Simulation summary

GGA-PBEsol predicts that GaCr<sub>3</sub> [No. 223] has a lattice parameter a of 4.535 angstrom. As measured, it has a = 4.645 Å (Cr3Si type).
r²SCAN predicts that a (110) slab of chalcopyrite MgSiAs<sub>2</sub> (10.5 Å slab) has a CBM depth below vacuum of 4.28 eV.
rigid-ion Morse (force field) gives a (100) slab of ordered Si<sub>0.5</sub>Ge<sub>0.5</sub>O<sub>2</sub> [No. 113] (4.4 Å slab) a surface formation energy of 1.19 J/m².
GGA-PBEsol predicts that the (100) surface of ZrNiGe2 [Pmn21] (7.9 Å film) has an electronic density of states near the Fermi level (within about 0.2 eV) of 0.536 states/eV per atom.
r²SCAN gives AlGaInAsSb<sub>2</sub> [No. 21] (remark: doubtful: the cell and its end members may not have kept one structure) an excess enthalpy over a mechanical mixture of F222 In<sub>2</sub>AlAsSb<sub>2</sub> and F222 Ga<sub>2</sub>AlAsSb<sub>2</sub> of 10.14 meV atom⁻¹.
GGA-PBE gives ZrSi<sub>2</sub>O<sub>6</sub> [No. 21] a lattice parameter a of 5.232 angstrom, a b-axis lattice constant of 9.968 angstrom, a length of lattice vector c of 6.050 angstrom, a ρ<sub>calc</sub> of 2.561 g/cm^3, an average nearest-neighbor distance of 1.674 angstrom and an average distance from Si to its 4 nearest neighbors of 1.639 angstrom.
GGA-PBE gives the (111) surface of bcc Fe [Im-3m] (4.1 Å film) a work function Φ of 3.90 eV. Experimentally, the (111) surface of Fe (Im-3m) has a work function of 4.81 eV (bcc, single crystal, (111) face, photoemission).
r²SCAN predicts that the point defect Cu<sub>Zn</sub> (site 1 of 5) in Zn<sub>5</sub>MgO<sub>6</sub> [No. 8] (1-in-15 replacement) has a lattice parameter a of 11.84 angstrom, a b-axis lattice constant of 3.261 angstrom, a length of lattice vector c of 7.565 angstrom, a ⟨d⟩ from the doped site to its 4 NNs of 1.976 angstrom and a volume change per atom of -0.162 %.
PBE0@PBE predicts that a (100) slab of ZnCl<sub>2</sub> [No. 33] (6.4 Å slab) has an E<sub>vac</sub> − E<sub>VBM</sub> of 8.89 eV.
LDA predicts that ordered Sc<sub>0.5</sub>Al<sub>0.5</sub>BN<sub>2</sub> [No. 6] has a harmonic mean of the directional hole effective masses of 1.697 mₑ.
PBE+D3(BJ) predicts that ordered In<sub>0.25</sub>Ga<sub>0.75</sub>Se<sub>0.5</sub>S<sub>0.5</sub> [No. 156] (remark: doubtful) has a ρ<sub>calc</sub> of 4.678 g/cm^3.
optB86b-vdW gives a sheet of Zr3SnS8 [P-3m1] (3 layers) (remark: doubtful) a work function Φ of 6.60 eV.
PBE+rVV10L predicts that a sheet of GeBi<sub>2</sub>Te<sub>4</sub> [No. 166] (2 monolayers) has a CBM depth below vacuum of 4.28 eV.
MACE-MPA-0 (machine-learned potential) predicts that a (001) slab of D1a Ni<sub>4</sub>W (7.1 Å slab) has a surface formation energy of 3.09 J/m².
GGA-PBEsol predicts that a (11-20) slab of La<sub>2</sub>CCl [No. 166] (3.8 Å slab) has a work function Φ of 2.45 eV.
GGA-PBE predicts that a (010) slab of InAl<sub>5</sub>N<sub>6</sub> [No. 12] (8.9 Å slab) (remark: doubtful: it includes the strain energy of another functional's geometry) has a surface formation energy of 3.13 J/m².
GGA-PBE gives the point defect Ir<sub>Pt</sub> (11-fold site) in Pt<sub>5</sub>SbSi [No. 123] (10% Ir substitution) an electronic density of states near the Fermi level (within about 0.4 eV) of 0.330 states/eV per atom.
HSE06@PBE predicts that a (001) slab of rutile HfO<sub>2</sub> (4.8 Å slab) has a calculated energy gap of 4.09 eV. In the lab, bulk HfO2 (P21/c) shows a band gap of 5.9 eV.
r²SCAN gives the point defect Sb<sub>Se</sub> in ordered CdSe<sub>0.5</sub>Te<sub>0.5</sub> [No. 156] (1-in-9 replacement) a ΔE<sub>sub</sub> of 2.18 eV.
PBE+D3(BJ) gives a sheet of Sn<sub>3</sub>TiSe<sub>8</sub> [No. 10] (1L) (remark: doubtful) a work function Φ of 5.88 eV.
WC gives a (010) slab of InCa<sub>2</sub> [No. 62] (8.0 Å slab) (remark: doubtful) an electronic density of states near the Fermi level (within about 0.2 eV) of 0.937 states/eV per atom.
LDA predicts that a (11-20) slab of InBSb<sub>2</sub> [No. 156] (6.1 Å slab) (remark: doubtful: it includes the strain energy of another functional's geometry) has a surface formation energy of 0.22 J/m².
GGA-PBE gives ordered TlIn<sub>0.5</sub>Ga<sub>0.5</sub>Se<sub>2</sub> [No. 121] an electron band mass of 0.39 mₑ.
GGA-PBEsol predicts that a (001) slab of NbTi<sub>2</sub>N<sub>3</sub> [No. 139] (19.2 Å slab) has a surface formation energy of 1.55 J/m².
PBE+D3(BJ) predicts that a sheet of Bi<sub>3</sub>SbSeTe<sub>5</sub> [No. 8] (2 monolayers) has a harmonic mean of the directional hole effective masses of 0.284 mₑ.
TPSS gives the point defect Sb<sub>S</sub> (site 1 of 2) in LiHS [No. 26] (1-in-8 replacement) a calculated maximum bandgap in the neighbourhood of the Fermi energy of 2.077 eV and a calculated occupied-unoccupied gap of 0.432 eV.
r²SCAN predicts that a (11-20) slab of wurtzite InP (8.4 Å slab) has a surface formation energy of 0.64 J/m². Measurements on InP (F-43m) find a surface energy of 0.86 J/m² (single crystal, (110) face, indentation bend fracture).
SevenNet-l3i5 (machine-learned potential) gives the point defect F<sub>i</sub>[0] in PbMg<sub>4</sub>P<sub>2</sub>As<sub>2</sub> [No. 123] (36-atom supercell, referenced to the pure elements) a formation energy E<sub>f</sub> of -2.28 eV.
GGA-PBEsol gives the (010) surface of MnP-type PdSi [Pnma] (8.6 Å film) an average nearest-neighbor distance of 2.386 angstrom, a film thickness t from the outermost nuclear positions of 6.662 angstrom and a separation of the closest pair of atoms of 2.350 angstrom.
GGA-PBE gives AlAgKF<sub>5</sub> [No. 47] (remark: doubtful: the cell and its end members may not have kept one structure) an excess enthalpy over a mechanical mixture of P4/mmm K<sub>2</sub>AlF<sub>5</sub> and P4/mmm Ag<sub>2</sub>AlF<sub>5</sub> of -0.852 meV atom⁻¹.
GGA-PBE gives a neutral N vacancy (next to 6 Sc) in ScInN2 [R-3m] (32-atom cell) an average outward movement of the atoms coordinating the defect site of 0.072 angstrom and a displacement d<sub>max</sub> of the most displaced host atom of 0.072 angstrom.
AM05 predicts that Au<sub>2</sub>Co<sub>2</sub>YAs<sub>2</sub> [No. 6] has a magnetization M of 0.00 μB/atom.